Computed values

With B3LYP, we obtain for CdGa4O8Zn in C2/m (+2.4% shear strain between [001] and [010]) a theoretical energy band gap of 3.03 eV. With vdW-DF, we obtain for AgTaF6 in P42/mcm a theoretical energy band gap of 3.69 eV. Calculations on PbSnTeSe in P21/m (+1.2% shear strain between [100] and [010]) with HSE06 yield a theoretical energy band gap of 0.55 eV. With PBE0, we obtain for Al2CS in P-4m2 a theoretical energy band gap of 1.90 eV. With BEEF-vdW, we obtain for CaCo2Si2 in I4/mmm a theoretical energy band gap of 0.00 eV. With HSE06, we obtain for Be2CdS2Se in C222 a theoretical energy band gap of 2.30 eV. With HSE06, we obtain for CrS4Sc2 in C2/m (remark: doubtful) a theoretical energy band gap of 1.42 eV. With HSE12s, we obtain for Li2MgZn in Fm-3m a theoretical energy band gap of 0.00 eV. Calculations on TlO in I4/mmm with MS2 yield a theoretical energy band gap of 0.00 eV. With rev-vdW-DF2, we obtain for WMo2Se2Te4 in P-6m2 (-3% biaxial strain in the (0001) plane) a theoretical energy band gap of 0.57 eV. With DD-RSH-CAM, we obtain for CsLiNiF6 in P312 (on the lattice of CsLiPdF6) a theoretical energy band gap of 8.69 eV. Calculations on Ti4RuAlC2 in P-6m2 (on the lattice of Zr4RuAlC2) with HSE12s yield a theoretical energy band gap of 0.00 eV. With r2SCAN, we obtain for In2O5Pb2 in P4/mmm a theoretical energy band gap of 1.40 eV. Calculations on Ge2PbS2Se in Cmc21 with HSE06 yield a theoretical energy band gap of 1.69 eV. With HSE06, we obtain for Nb3Ti in Immm a theoretical energy band gap of 0.00 eV. With LDA, we obtain for WRu2Cu in P4/mmm (on the lattice of WPt2Cu) a theoretical energy band gap of 0.00 eV. Calculations on hexagonal Sb2Te in P-3m1 (-0.75% biaxial strain in the (10-10) plane) with LDA+SOC yield a theoretical energy band gap of 0.00 eV. With TASK, we obtain for Cd3MgS3Te in Pmn21 (on the lattice of MgHg3S3Te) a theoretical energy band gap of 2.95 eV. Calculations on AlB2N3 in Cm with HSE06 yield a theoretical energy band gap of 4.02 eV. With r2SCAN, we obtain for TiS in P63/mmc (+1.5% shear strain between [11-20] and [1-100]) a theoretical energy band gap of 0.00 eV. Calculations on BaCuInSn in R3m with SCAN yield a theoretical energy band gap of 0.00 eV. As measured, HfO2 (phase not stated) has a band gap of 6.0 eV. Calculations on hafnium oxide in C2/m with HSE06 yield a theoretical energy band gap of 6.14 eV. Calculations on chalcopyrite CdSb2Sn (-2.4% biaxial strain in the (100) plane) with r2SCAN yield a theoretical energy band gap of 0.00 eV. With LC-ωPBE, we obtain for O6Ra2SnZr in Fm-3m (+1% biaxial strain in the (001) plane) a theoretical energy band gap of 11.02 eV. Experiment gives GaAl2N3 (alloy, P63mc) a band gap of 4.87 eV (film, optical transmittance and reflectance). Calculations on GaAl2N3 in P-3m1 (-1% uniaxial strain along [11-20]) with B1WC yield a theoretical energy band gap of 4.21 eV. Calculations on Al5As5GaP in P3m1 (+1.2% biaxial strain in the (0001) plane) with evGW0@r²SCAN yield a theoretical energy band gap of 2.25 eV. When MgSiAs2 (I-42d) is measured, the band gap is 1.83 eV. With DD-r²SCANH, we obtain for chalcopyrite magnesium silicon arsenide in I-42d a theoretical energy band gap of 1.95 eV. Calculations on As4Se3 in R-3m (at 6 GPa) with vdW-DF-cx yield a theoretical energy band gap of 0.00 eV. With B1WC, we obtain for CsAg3Br4 in Pm-3m a theoretical energy band gap of 2.05 eV. With HSE06, we obtain for HgRbTeTl in F-43m a theoretical energy band gap of 1.81 eV. With HSE06+D3(BJ), we obtain for Nb2S6Ta in Cm a theoretical energy band gap of 0.00 eV. Calculations on BaMg2O8Sb2 in R-3 with GW (G0W0 from HSE06) yield a theoretical energy band gap of 5.13 eV.